DFT results

[MACE-MPA-0 (machine-learned potential)] Na2NiO2 [Immm]: volume = 13.4 A^3/atom; vs experiment: Na2NiO2 (Cmc21): volume 11.84 Å³/atom (diffraction)
[LDA] Si2GeSn [Pmm2], +4.5% biaxial strain in the (001) plane (remark: without LO-TO splitting): top zone-centre optical mode = 402 cm-1
[vdW-DF3-opt1] magnesium metavanadate [No. 162]: calculated bandgap = 1.66 eV
[SCAN+rVV10] Ti3CrSi4 [No. 166]: mean density of states in a window of roughly ±0.2 eV centred on EF = 0.497 states/eV per atom
[r²SCAN] ZrGeSiN4 [Imma], -0.5% biaxial strain in the (001) plane: maximum first-shell bond length around nitrogen = 2.190 Å, out-of-plane strain normal to (001) = 0.472 %
[MACE-MPA-0 (machine-learned potential)] Ba3Bi4O9 [No. 155]: volume = 21.3 A^3/atom
[r²SCAN] MnPtPd2 [No. 123]: net magnetization = 1.24 μ_B/atom
[r²SCAN] Ba3Ge4 [No. 65], -1.5% biaxial strain in the (001) plane, other dimensions held (remark: doubtful: the gap is so narrow that the bands may be crossed or inverted): calculated bandgap = 0.07 eV
[PET-OMat-S (machine-learned potential)] MoFe2Ni5 [No. 139]: shear modulus (VRH average) = 83.64 GPa, Hill-averaged Young's modulus = 218.4 GPa, single-crystal elastic constant C11 = 317.1 GPa, single-crystal elastic constant C12 = 83.24 GPa, single-crystal elastic constant C13 = 152.8 GPa, single-crystal elastic constant C33 = 277.3 GPa
[r²SCAN] Ni3Ge4 [No. 166]: mean density of states in a window of roughly ±0.2 eV centred on EF = 0.331 states/eV per atom
[HSE06+D3] mercury(II) oxide [No. 154]: lattice parameter a = 3.675 Å, cell length c = 8.852 Å, ρ_calc = 10.42 g/cm3, average nearest-neighbor distance = 2.031 Å, minimum first-shell coordination distance d_min of Hg = 2.031 Å, maximum first-shell bond length around mercury = 2.031 Å; vs experiment: a = 3.577, c = 8.681 Å (trigonal), density 11.14 g/cm³ (trigonal)
[HSE] ordered Mg0.2Cd0.8O [No. 87], +2% uniaxial strain along [100]: volume = 12.6 A^3/atom
[HSE] Cs2AuBi [No. 63], +3% biaxial strain in the (100) plane, other dimensions held: calculated minimum direct band gap = 1.087 eV, E_strained − E_unstrained = 7.462 meV/atom, average of the two in-plane principal stresses (tension taken as positive) = 0.790 GPa
[r²SCAN] Cu2CdSiTe4 [No. 39] (remark: doubtful): me* = 0.38 m₀
[GGA-PBEsol] Ba3Ag3AuIn2 [No. 8], -1% biaxial strain in the (100) plane: calculated bandgap = 0.00 eV
[GGA-PBEsol] V2TiSi2C5 [No. 156], +1% biaxial strain in the (0001) plane: E_strained − E_unstrained = 2.617 meV/atom, average of the two in-plane principal stresses (tension taken as positive) = 3.835 GPa